Simulation summary

formula & space group & measured & method & remark & E_form [eV atom⁻¹] \\
\hline
TiSiO4 (titanium orthosilicate) & #109 & - & MS1 & doubtful: it includes the strain energy of another functional's geometry & -2.88 \\
LiIn2AsS2 & #119 & - & PET-OMat-S (machine-learned potential) & - & -0.69 \\
TaW3 & Immm & - & PBEsol & - & -0.09 \\
C15 ZrMn2 & - & ZrMn2 (P63/mmc): formation enthalpy -66.6 kJ/mol (high-temperature drop calorimetry) & LDA & doubtful & -0.23 \\